First-principles data

| crystal | space group | case | functional | remark | cell volume per atom [Å³/atom] | measured |
|---|---|---|---|---|---|---|
| Cu2BaAs2 | No. 129 | - | HSE06 | - | 20 | - |
| CuAgZn | No. 107 | - | PBEsol | - | 14 | - |
| SnCu6Sb | No. 225 | - | r2SCAN | - | 14 | - |
| ZrAuCu | I4mm | - | SevenNet-0 (machine-learned potential) | - | 17 | - |
| In6TiHfSc4 | No. 139 | +0.75% isotropic strain within the (001) plane | HSE06 | doubtful | 22 | - |
| VNbCoO6 | No. 1 | - | SevenNet-l3i5 (machine-learned potential) | - | 12 | - |
| Al2ScCNO | No. 166 | -1.5% [11-20] uniaxial strain | r2SCAN | - | 11 | - |
| PbGeO4 | I41md | - | r2SCAN | - | 12 | - |
| MgCs2Cl4 | No. 139 | - | LDA | - | 29 | MgCs2Cl4 (Pnma): volume 34.72 Å³/atom (diffraction) |
| BaMg4Ga2Si | P4/mmm | - | r2SCAN | - | 24 | - |
| PtB | Cmcm | - | r2SCAN+rVV10 | - | 11 | PtB (P63/mmc): volume 9.91 Å³/atom (diffraction) |
| Ba6InGaO10 | I-42m | +3% biaxial strain in the (001) plane | r2SCAN | - | 18 | - |
| PdF4 | Fdd2 | +0.8% biaxial strain in the (001) plane | optB88-vdW | - | 13 | unstrained PdF4 (Fdd2): volume 12.57 Å³/atom (diffraction) |
| La3O4Br | P4/mmm | - | PBEsol | - | 19 | - |
| In6AlAs6Sb | R3m | - | HSE06 | - | 29 | - |
| Bi2Ca4SrO2 | No. 25 | - | HSE06 | - | 25 | - |
| TiRhAg2 | I4/mmm | at 3 GPa | PET-OMat-S (machine-learned potential) | - | 16 | - |
| GaPSSe3 | No. 1 | - | PET-MAD-S 1.6 (machine-learned potential) | - | 26 | - |
| Na4KBr5 | No. 166 | - | LDA | - | 26 | - |
| BaSrLa2Au8 | Immm | - | r2SCAN | - | 26 | - |
| Ge2BiSbTe5 | Cm | - | MACE-MPA-0 (machine-learned potential) | - | 33 | - |
| ZnCoSb | No. 216 | - | LDA | - | 16 | - |
| TlCdFBr2 | P21/m | - | r2SCAN+rVV10 | - | 27 | - |
| NbTl2CsSe4 | No. 121 | - | TPSS | - | 35 | - |